DFT results

Experimentally, Li3Sb (Fm-3m) has a smallest direct gap of 3.1 eV (film, optical). hexagonal trilithium antimonide was studied in HSE06@PBE, where its theoretical smallest direct gap equals 2.457 eV. TiS (P-6m2) was studied in PW91 (remark: doubtful), where its density of states within about 0.2 eV of the Fermi level equals 0.218 states/eV per atom.